MgAgAs-type GePtTi, (110) plane strained biaxially by +3%; GW (G0W0 from PBE); computed minimum direct energy gap 1.760 eV
chalcopyrite CuGaSe2; HISS; computed minimum direct energy gap 1.824 eV; vs measured: band gap 1.7 eV (chalcopyrite)
As2H2K3RbZn2 in Pm, monoclinic, ε = -3.6% along [001], all other strain components zero; r²SCAN; computed minimum direct energy gap 2.221 eV
AlCuIn4S8 in P-42m, tetragonal, in the CuIn4AlSe8 lattice; HSE06; computed minimum direct energy gap 1.461 eV
NiAs-type MgSe, ε_biax = +3% in the (0001) plane, all other strains zero; vdW-DF-C09; computed minimum direct energy gap 1.948 eV; vs measured: unstrained MgSe (zinc blende, F-43m): band gap 4.05 eV (300 K)
CaClNSr in P-3m1, trigonal; LDA; computed minimum direct energy gap 1.929 eV
B2CSe in I-42d, tetragonal; LDA; computed minimum direct energy gap 0.585 eV
AlN6Sc5 in Pmmm, orthorhombic; HSE06; computed minimum direct energy gap 1.196 eV
Zr4Fe2Pd2Bi3Sb in C2; HSE06; computed minimum direct energy gap 1.329 eV
BeCd3Se2Te2 in Pmm2, on the lattice of BeHg3Se2Te2; HSE06; computed minimum direct energy gap 1.501 eV
B2CTe in I-42d, tetragonal; HSE06; computed minimum direct energy gap 0.989 eV
half-Heusler GeIrTa, (110) plane strained biaxially by +2%; HISS; computed minimum direct energy gap 2.572 eV
LiScSe2 in R-3m; r²SCAN; computed minimum direct energy gap 2.286 eV
AgBS2 in I-42d, -3% biaxial strain in the (001) plane; PBEsol+D3(BJ); computed minimum direct energy gap 2.179 eV
LiPSr in P-6m2, hexagonal, (11-20) plane strained biaxially by +1.2%; PBEsol; computed minimum direct energy gap 1.011 eV
CuLiNaPS4 in I-4, tetragonal, (001) plane strained biaxially by +0.8%; HSE06; computed minimum direct energy gap 3.278 eV
LiPbPtY in F-43m, cubic, in the LiYPtSn lattice; r2SCAN-L; computed minimum direct energy gap 0.608 eV
hexagonal LiO, (10-10) plane strained biaxially by -0.8%; TASK; computed minimum direct energy gap 3.379 eV; vs measured: unstrained LiO (P63/mmc): optical gap 3.0 eV (powder, 295 K, UV/Vis diffuse reflectance)
BaCl6LaNa in P3, trigonal; HSE06; computed minimum direct energy gap 6.154 eV
Ba2GeO4 in I4/mmm, on the lattice of Ba2SnO4; evGW0@r2SCAN; computed minimum direct energy gap 4.411 eV
SrNbSbO6 in Cm, on the lattice of BaNbSbO6; r²SCAN; computed minimum direct energy gap 3.524 eV
Ga3AlAs3Sb in R3m, +3.6% shear strain between [0001] and [1-100]; r2SCANh; computed minimum direct energy gap 0.768 eV
ScGa2N3 in Imm2, on the lattice of ScIn2N3; DSH; computed minimum direct energy gap 2.651 eV
CdS3SeZn3 in R3m, rhombohedral, in the MgZn3S3Se lattice; AM05; computed minimum direct energy gap 1.387 eV
Bi2WO6 in Aea2, -1.5% uniaxial strain along [010]; SCAN+rVV10; computed minimum direct energy gap 2.467 eV
B7NP6 in I-4m2, tetragonal, uniaxially strained by -3.6% along [001]; PBEsol; computed minimum direct energy gap 0.281 eV
wurtzite GaN in P63mc, -1.2% uniaxial strain along [11-20]; GW (G0W0 from PBEsol); computed minimum direct energy gap 3.103 eV; vs measured: unstrained GaN (wurtzite, P63mc): band gap 3.4 eV (optical)
CsLi2O4RbZn2 in C222, orthorhombic, uniaxially strained by +2% along [001]; PBEsol; computed minimum direct energy gap 2.370 eV
Al2BiInP2 in Cm, monoclinic, in the InAl2P2Sb lattice; B1WC; computed minimum direct energy gap 1.381 eV
GaLiSe2 in P3m1, trigonal; HSE06; computed minimum direct energy gap 0.875 eV; hole effective mass (harmonic mean over directions) 0.657 m_0; vs measured: GaLiSe2 (Pna21): band gap 3.34 eV (single crystal, 298 K)
MgInAlSe4 in I-4; WC; computed minimum direct energy gap 1.789 eV
Al3BN2P2 in P-4m2, tetragonal, at 4 GPa; WC; computed minimum direct energy gap 0.382 eV